First-principles data

1. 10H-ZnS, (0001) plane strained biaxially by -2.4%: LDA cell volume per atom 18 A^3/atom [expt.: unstrained ZnS (10-layer polytype, P63mc): volume = 19.76 Å³/atom (diffraction)]
2. CaSrF2 [R-3m]: r2SCAN+rVV10 cell volume per atom 22 A^3/atom
3. Sc6CuP2 [P-62m]: N12 (remark: doubtful) cell volume per atom 18 A^3/atom
4. Ni3Sn-type InNi₃, -2.4% strain applied along the [11̄00] axis: PBEsol cell volume per atom 12 A^3/atom
5. Ba3Mg2As4 [C2/m], at 3 GPa: PBEsol cell volume per atom 27 A^3/atom
6. Nb₃TaAs₂P₂ [No. 8], (001) plane strained biaxially by -2.4%: PBEsol cell volume per atom 16 A^3/atom
7. Si₂CGe [No. 156], (0001) plane strained biaxially by +2.4%: PBEsol cell volume per atom 16 A^3/atom
8. SnGeO4 [Pnc2]: PET-MAD-S 1.6 (machine-learned potential) cell volume per atom 10 A^3/atom